At the HSE06 level, L12 Ni₃Al ((110) plane strained biaxially by +3.6%) (remark: without LO-TO splitting) shows a top optical phonon of 327 cm⁻¹.
According to SevenNet-l3i5 (machine-learned potential), monoclinic intermetallic MnFeCo₂Ni₆ (space group Pm) has an energy of formation of 0.04 eV per atom.
According to vdW-DF2, monoclinic strontium calcium oxide SrCaO₄ (space group C2) has a volume of 14.9 Å³ per atom.
At the r²SCAN level, rhombohedral Ga₄P₃Sb (space group R3m) shows a lattice constant a of 3.973 Å, a lattice constant c of 39.08 Å, a density of 4.604 g/cm³ and a mean distance to the nearest neighbour of 2.388 Å.
According to r²SCAN+D3(BJ), rhombohedral zinc hafnium oxide ZnHfO₃ (space group R3̄) has an energy of formation of -2.85 eV per atom.
According to LDA, Cd2ZnSe3 (space group I-4m2) (at 3 GPa) has a theoretical band gap of 0.58 eV. Experiment gives Cd2ZnSe3 (alloy, P63mc) at ambient pressure a band gap of 1.99 eV (295 K, photoluminescence).
At the HSE06 level, cubic Al₃BN₄ (space group P4̄3m) ((110) plane strained biaxially by +1%) shows a theoretical smallest direct gap of 4.510 eV.
At the r²SCAN+rVV10 level, monoclinic magnesium indium chloride MgIn₂Cl₄ (space group C2/m) shows a volume of 26.0 Å³ per atom.
At the HSEsol level, monoclinic Al₂Ga₃P₃Se₃ (space group Pm) shows a longitudinal speed of sound in a polycrystal of 5.172 km/s, a transverse speed of sound in a polycrystal of 2.958 km/s and an elastic Debye temperature of 349.7 K.
According to SCAN+rVV10, orthorhombic Pb₂GeSi₇ (space group Imm2) (remark: doubtful: it includes the strain energy of another functional's geometry) has an energy of formation of 0.22 eV per atom.
According to AM05, Ba2Au (space group Cmce) (remark: doubtful: it relaxed to a cell whose proportions differ from the given one's by over 8%) has a volume of 44.0 Å³ per atom.
At the PBEsol level, tetragonal intermetallic PdFe₈ (space group I4/mmm) shows an elastic constant C13 of 142.3 GPa, an elastic constant C33 of 205.9 GPa, an elastic constant C44 of 105.0 GPa, a largest spin moment on one atom of 2.571 μB, a Poisson's ratio (Hill average) of 0.311 and a longitudinal speed of sound in a polycrystal of 5.495 km/s.
At the PBEsol level, HfTi2Pt4Bi4 (space group I-42m) (remark: doubtful) shows a mean electronic relative permittivity of 25.92, a mean lattice thermal conductivity at 300 K of 6.013 W/(m K), a lattice thermal conductivity across the c axis at 300 K of 6.094 W/(m K), a lattice thermal conductivity along the c axis at 300 K of 5.852 W/(m K), a mean lattice thermal conductivity at 300 K with a single isotope of each element of 6.058 W/(m K) and a long-wavelength refractive index (mean over directions) of 5.091.
At the revTPSS level, monoclinic K₂HSCl (space group P2₁/m) shows a theoretical band gap of 3.96 eV.
At the r²SCAN+D3(BJ)-ATM level, cubic Zn₆GeO₈ (space group Fm3̄m) shows a hole mass (harmonic mean over directions) of 0.851 m_e and a highest zone-centre vibration of the computed cell of 612.4 cm⁻¹.
According to r²SCAN, tetragonal hafnium tantalum tungsten silicide Hf₄Ta₃WSi₄ (space group I4̄2m) (remark: doubtful: the cell and its end members may not have kept one structure) has an energy of mixing from HfTaSi and HfWSi in the P4/nmm structure of -26.70 meV/atom.
According to r²SCAN, monoclinic Ba₂SrPbTeS₃ (space group Pm) has a mean distance from Te to its 6 nearest neighbours of 3.317 Å and a mean distance from S to its 6 nearest neighbours of 3.167 Å.
At the r²SCAN level, PdAg3 (space group P63/mmc) shows a density of 10.74 g/cm³, a mean distance to the nearest neighbour of 2.845 Å, a lattice constant a of 5.724 Å, a lattice constant c of 4.686 Å and a shortest distance from Pd to another atom of 2.860 Å.
According to r²SCAN, tetragonal AgCuCdGeS₄ (space group I4̄) has a density of 4.726 g/cm³, a mean distance to the nearest neighbour of 2.328 Å, a lattice constant a of 5.611 Å, a lattice constant c of 10.82 Å and a mean distance from S to its 4 nearest neighbours of 2.409 Å.
According to HISS, monoclinic intermetallic NbAu₄ (space group C2/m) has a density of states within about 0.4 eV of the Fermi level of 0.507 states/eV per atom.
According to r²SCAN, monoclinic scandium vanadium oxide ScVO₄ (space group P2/c) has a hole mass (harmonic mean over directions) of 1.439 m_e, a shear modulus (Hill average) of 59.36 GPa, a Young's modulus (Hill average) of 158.9 GPa, an energy relative to the I41/a structure of 29.14 meV/atom and a Poisson's ratio (Hill average) of 0.338.
According to r²SCAN, orthorhombic AgRhGeS₄ (space group Imma) has a lowest optical phonon at the zone centre (negative if imaginary) of 82.33 cm⁻¹, a mean lattice thermal conductivity at 300 K of 4.960 W/(m K) and a mean lattice thermal conductivity at 300 K with a single isotope of each element of 5.010 W/(m K).
At the PBEsol level, Ga3BP4 (space group R3m) (remark: without LO-TO splitting) shows a top optical phonon of 717 cm⁻¹.
At the EV93 level, trigonal calcium zinc telluride CaZn₅Te₆ (space group P3m1) shows a hole mass (harmonic mean over directions) of 0.417 m_e.
According to rev-vdW-DF2, rhombohedral Mg₂SCl₂ (space group R3̄m) has a bulk modulus of 31 GPa.
According to r²SCAN, Y2AsTe (space group R-3m) (on the lattice of Sc2AsTe) has a mean distance to the nearest neighbour of 2.791 Å and a mean distance from the Y site to its 6 nearest neighbours of 2.846 Å.
According to r²SCAN+rVV10, PbGe2Br6 (space group C2/m) has an energy of formation of -0.90 eV per atom.
According to PBEsol, orthorhombic intermetallic Ta₄WMoCu₂ (space group Amm2) has a resistivity at 300 K of 31.8 μΩ cm.
At the evGW0@r²SCAN level, trigonal calcium osmium ruthenium oxide CaOsRuO₆ (space group P312) (lattice fixed to that of SrOsRuO₆) shows a theoretical band gap of 0.45 eV.
At the PBEsol level, YGaO2Se (space group P4mm) shows a volume of 16.2 Å³ per atom.
According to AM05, Ba2Cu3AgO4 (space group C2/m) has a theoretical band gap of 1.53 eV.
According to HSE06, Ca4AuGa (space group P4/mmm) has a density of states within about 0.2 eV of the Fermi level of 0.574 states/eV per atom.